Q: What does rev-vdW-DF2+U give for Hf2TiP2O (I4/mmm)?
A: The near-Fermi-level density of states (DOS, window half-width ≈ 0.2 eV) is 0.642 states/eV per atom.

Q: What does PBE give for rock-salt ScSe (Fm$\bar{3}$m, cubic) (uniaxial [111] strain of +0.8%)?
A: The near-Fermi-level density of states (DOS, window half-width ≈ 0.2 eV) is 0.643 states/eV per atom, the Fermi velocity averaged over the Fermi surface is 6.222 10⁵ m/s, the E(ε) − E(0) is 0.256 meV/atom and the σ$_{uniaxial}$ (tensile > 0) is 0.499 GPa.

Task: estimate the revTPSS result for C3 Si7 (R3m, rhombohedral).
Answer: near-Fermi-level density of states (DOS, window half-width ≈ 0.2 eV) 0.210 states/eV per atom

Q: What does PBEsol give for alpha-LiAlO$_2$ (R$\bar{3}$m, rhombohedral) (+1.5% isotropic strain within the (0001) plane)?
A: The lowest zone-center optical phonon frequency (negative if imaginary) is 243.4 cm^-1, the average electronic part of the relative permittivity is 3.139, the polarization-averaged long-wavelength refractive index is 1.772 and the optical birefringence (extraordinary minus ordinary) is -0.065.
Measurements on unstrained LiAlO2 (phase not stated) find a refractive index of 1.624 (at 589 nm, in the basal plane).

Task: estimate the PBE result for CO2 (Fd-3m) (remark: doubtful).
Answer: formation energy per atom -0.3 eV/atom

Task: estimate the PW91 result for Al1 O4 V1 (I$\bar{4}$m2, tetragonal) (+0.5% isotropic strain within the (100) plane).
Answer: calculated bandgap 0.5 eV

Q: What does PBEsol give for Ag1 Na3 O3 (P4$_2$/mnm, tetragonal) (at the lattice parameters of Na$_3$CuO$_3$)?
A: The calculated bandgap is 1.4 eV.

Q: What does BLYP give for Ir3 Mo1 Ru3 Ti1 (P4mm, tetragonal) (at the lattice parameters of TiMoRu$_3$Ni$_3$)?
A: The calculated bandgap is 0.0 eV.

Q: What does rigid-ion Morse (force field) give for Sr2ZrTiO6 (I4/m) (-1% uniaxial strain along [001])?
A: The E(ε) − E(0) is 0.922 meV/atom and the σ$_{uniaxial}$ (tensile > 0) is -2.292 GPa.

Q: What does LDA give for Si1 Ti1 (Cmmm, orthorhombic) (+1.5% isotropic strain within the (001) plane) (remark: doubtful)?
A: The E(ε) − E(0) is 3.684 meV/atom.

Q: What does SCAN give for Li1 N1 Zn1 (P$\bar{4}$3m, cubic)?
A: The orientationally averaged effective hole mass (harmonic average) is 0.422 m₀.

Q: What does PW91+SOC give for O4 Ta1 Ti1 (Cmmm, orthorhombic)?
A: The near-Fermi-level density of states (DOS, window half-width ≈ 0.2 eV) is 0.522 states/eV per atom and the largest local spin magnetic moment μ$_{spin}$ is 0.385 Bohr magnetons.

Task: estimate the PBE result for Ge2 Ni1 Pd1 (P2$_1$/m, monoclinic) (+1% isotropic strain within the (001) plane).
Answer: lattice parameter along the a axis 5.662 angstrom, unit-cell edge length b 3.593 angstrom, c lattice constant 6.026 angstrom, calculated density 8.409 g cm⁻³, mean NN distance 2.426 angstrom and shortest bond length from Ni to its first coordination sphere 2.362 angstrom

Q: What does PET-OMAD-S (machine-learned potential) give for YZnPO (R-3m) (-0.8% biaxial strain in the (10-10) plane)?
A: The atomic volume is 16 Å³ per atom.

Task: estimate the MACE-MPA-0 (machine-learned potential) result for Ga2 In1 O6 Y1 (P$\bar{3}$m1, trigonal) (remark: without LO-TO splitting).
Answer: highest phonon wavenumber at q = 0 (without LO–TO splitting) 671 cm^-1

Q: What does PBE give for Cu5 Mg1 O6 (Cm, monoclinic)?
A: The atomic volume is 12 Å³ per atom.

Q: What does PBEsol give for CuAu-ordered Ga$_{0.5}$In$_{0.5}$Sb?
A: The calculated density is 5.651 g cm⁻³, the mean NN distance is 2.704 angstrom, the lattice parameter along the a axis is 4.459 angstrom, the c lattice constant is 6.328 angstrom and the average nearest-neighbor distance at the 4-coordinate In site is 2.797 angstrom.

Task: estimate the r2SCAN result for Co1 Fe2 Ni1 (P2/m, monoclinic).
Answer: near-Fermi-level density of states (DOS, window half-width ≈ 0.2 eV) 0.679 states/eV per atom, Fermi velocity averaged over the Fermi surface 3.789 10⁵ m/s, spin polarization near E$_F$ -61.86 % and largest local spin magnetic moment μ$_{spin}$ 2.799 Bohr magnetons

Task: estimate the MACE-MPA-0 (machine-learned potential) result for NiAs-type MoN (P6$_3$/mmc, hexagonal) (uniaxial [1$\bar{1}$00] strain of +2%).
Answer: atomic volume 10 Å³ per atom
In experiments on unstrained MoN (P63mc), the volume is 10.01 Å³/atom (diffraction).

Task: estimate the PET-MAD-S 1.6 (machine-learned potential) result for Al1 As1 B1 Sb1 (P3m1, trigonal).
Answer: formation energy per atom 0.0 eV/atom

Task: estimate the r2SCAN+rVV10 result for Ru5Rh (C2/m).
Answer: near-Fermi-level density of states (DOS, window half-width ≈ 0.2 eV) 1.020 states/eV per atom

Q: What does PBE give for ordered Ti$_{0.5}$Zr$_{0.5}$O$_2$ (Pmmn, orthorhombic) (at the lattice parameters of HfZrO$_4$)?
A: The electron effective mass m* is 0.97 m₀.

Task: estimate the PET-OMat-S (machine-learned potential) result for ordered Hf$_{0.5}$Ti$_{0.5}$N (P4/mmm, tetragonal) (biaxially strained by +3% in the (001) plane, cell otherwise fixed) (remark: without LO-TO splitting).
Answer: highest phonon wavenumber at q = 0 (without LO–TO splitting) 514 cm^-1

Q: What does PBE give for Cd6 S1 Se2 Te3 (Cm, monoclinic) (-1.5% isotropic strain within the (001) plane)?
A: The atomic volume is 32 Å³ per atom.

Q: What does PBEsol give for α-quartz SiO$_2$ (-3% isotropic strain within the (0001) plane) (remark: without LO-TO splitting)?
A: The highest phonon wavenumber at q = 0 (without LO–TO splitting) is 1133 cm^-1.
As measured, unstrained SiO2 (P3221) has a highest zone-centre phonon of 1157 cm⁻¹ (1.5 K, infrared reflectivity fit).

Task: estimate the HSEsol result for antiperovskite Ca3BiN (Pm-3m).
Answer: calculated bandgap 1.0 eV

Task: estimate the PBE result for Al1 Co1 Mn1 Sn1 (F$\bar{4}$3m, cubic).
Answer: net magnetization 1.1 μB per atom

Task: estimate the PBEsol result for ordered Al$_{0.5}$Ga$_{0.5}$As (P3m1, trigonal).
Answer: calculated minimum direct band gap 0.695 eV

Task: estimate the MACE-MPA-0 (machine-learned potential) result for C3 Nb1 Si2 (P3m1, trigonal).
Answer: formation energy per atom 0.0 eV/atom

Task: estimate the PBEsol result for Al1 Co1 Cu1 Hf1 (Pmm2, orthorhombic) (at the lattice parameters of TiCoCuAl).
Answer: near-Fermi-level density of states (DOS, window half-width ≈ 0.2 eV) 0.577 states/eV per atom and Fermi velocity averaged over the Fermi surface 4.247 10⁵ m/s

Q: What does PET-OMat-S (machine-learned potential) give for a nanosheet of Sb2 Te3 (biaxial strain ε$_∥$ = -2%)?
A: The E(ε) − E(0) is 5.434 meV/atom and the average in-plane stress σ$_{2D}$ (+ tensile, − compressive) is -1.344 N/m.

Q: What does revPBE+D3(BJ) give for Al6 Sn1 (C2/m, monoclinic)?
A: The calculated bandgap is 0.0 eV.